compound, space group, case, theory, remark, result, experimental value
HgBi₂TiO₆, #99, pressurized to 6 GPa, LDA, -, volume 13.6 Å³/atom, -
BaAl₂SnO₆, #155, pressurized to 6 GPa, MACE-MPA-0 (machine-learned potential), -, volume 11.2 Å³/atom, -
MgCd₃O₄, #156, -, AM05, -, volume 15.3 Å³/atom, -
C40 CrSi₂, -, uniaxially strained by +2.4% along [0001], PET-MAD-S 1.6 (machine-learned potential), -, "energy relative to the unstrained cell 6.360 meV/atom; uniaxial stress, positive in tension 7.253 GPa", -
V₄C₃N, #221, -, GGA-PBE, -, density of states within about 0.2 eV of the Fermi level 0.580 states/eV per atom, -
TaVW₂, #47, -, r²SCAN, -, volume 15.8 Å³/atom, -
Lu₂CoIn₃, #194, "uniaxial strain ∥ [0001]: +2.4%, transverse dimensions constant", MACE-MPA-0 (machine-learned potential), -, "energy relative to the unstrained cell 5.715 meV/atom; uniaxial stress, positive in tension 3.457 GPa", -
Ni₆GeSi, #123, ε_biax = -3% in the (001) plane, GGA-PBE, -, strain normal to the (001) plane 3.036 %, -
AlBN₂, #51, -, vdW-DF, -, volume 12.5 Å³/atom, -
Bi, Im-3m, -, MS2, -, density of states within about 0.2 eV of the Fermi level 0.628 states/eV per atom; mean Fermi velocity 14.23 10⁵ m/s, -
GaScO₃, #148, uniaxially strained by +1.5% along [112̄0], GGA-PBEsol, -, volume 10.7 Å³/atom, -
SnSiGe2, I-42d, "+2% uniaxial strain along [001], other dimensions held", B3PW91, -, theoretical band gap 0.89 eV, -
GaNbS2Se2, Pm, -, PBE+D3(BJ), -, density 4.943 g/cm³; mean distance to the nearest neighbour 2.429 Å; lattice constant a 5.781 Å; lattice constant b 3.474 Å; lattice constant c 6.449 Å; β of the conventional cell 93.80 °, -
TiVSi₂, #25, -, MACE-MPA-0 (machine-learned potential), -, bulk modulus 153 GPa, -
Li₄SiGeO₆, #8, uniaxially strained by +2.4% along [001], GGA-PBEsol, -, "hole mass (harmonic mean over directions) 2.930 m_e; energy relative to the unstrained cell 1.831 meV/atom; uniaxial stress, positive in tension 2.744 GPa", -
KBiRu2O6, Imm2, -, GGA-PBEsol, -, density of states within about 0.2 eV of the Fermi level 0.598 states/eV per atom; spin polarisation near the Fermi level -17.49 %; largest spin moment on one atom 0.956 μB, -
calcite-type ScBO₃, -, "[0001], [11̄00] shear strain component = +1.2%", GGA-PBEsol, -, mean electronic relative permittivity 3.954; long-wavelength refractive index (mean over directions) 1.988, "unstrained ScBO3 (R-3c): refractive index = 1.78 (at 589 nm, least principal value, handbook value in mineralogists' notation)"
Zn₅Se₂Te₃, #119, -, RPBE, -, volume 29.1 Å³/atom, -
WO₃, #221, -, GGA-PBE, -, theoretical smallest direct gap 1.782 eV, "WO3 (P21/c): smallest direct gap = 3.5 eV (direct optical gap, photoelectrochemical)"
CdZnNb₂S₇, #5, ε_biax = +1.5% in the (001) plane, GGA-PBEsol, doubtful, mean electron mass 1.18 m_e, -
GaB₃PSb₂As, #6, -, PET-OMat-S (machine-learned potential), -, volume 17.6 Å³/atom, -
SnSi₇, #156, at the lattice parameters of GeSi₇, GFN1-xTB (tight binding), -, density of states within about 0.2 eV of the Fermi level 0.096 states/eV per atom, -
VSeTe, -, "atomically thin sheet, uniaxial strain of +3% in the sheet plane, transverse to the shortest primitive vector", LDA, -, density of states within about 0.2 eV of the Fermi level 0.866 states/eV per atom; spin polarisation near the Fermi level -6.84 %; largest spin moment on one atom 0.492 μB, -
gamma-GaSe, #160, ε_biax = -1.2% in the (0001) plane, LDA, -, volume 23.1 Å³/atom, unstrained GaSe (P63/mmc): volume = 24.13 Å³/atom (diffraction)
MoSiC₂, #156, -, LAK, -, density of states within about 0.2 eV of the Fermi level 0.447 states/eV per atom, -
HfTi₄N₅, #71, pressurized to 4 GPa, GFN1-xTB (tight binding), -, volume 9.2 Å³/atom, -
MgCu₄S₅, #160, -, GGA-PBE, -, energy of formation -0.38 eV/atom, -
w-BN, #186, ε_biax = +1% in the (0001) plane, GFN1-xTB (tight binding), -, volume 6.0 Å³/atom, unstrained BN (F-43m): volume = 5.91 Å³/atom (diffraction)
CdSb, #61, ε_biax = -0.75% in the (001) plane, LDA, -, lattice constant a 6.340 Å; lattice constant b 8.097 Å; lattice constant c 8.524 Å; density 7.110 g/cm³; mean distance to the nearest neighbour 2.764 Å; shortest distance from Cd to its first shell of neighbours 2.764 Å, "CdSb (Pbca): a = 6.47 Å (300 K, on the paper's own axes); unstrained CdSb (Pbca): density = 6.66 g/cm³"
CrPtS4, P2/m, +3% biaxial strain in the (100) plane, r²SCAN, -, theoretical band gap 0.00 eV, -
TaSn2S3Se3, P3m1, at 0.5 GPa, rev-vdW-DF2, -, density of states within about 0.2 eV of the Fermi level 0.255 states/eV per atom, -
Co₃InSnS₂, #166, ε_biax = -1.5% in the (112̄0) plane, PET-OMat-S (machine-learned potential), -, volume 15.4 Å³/atom, -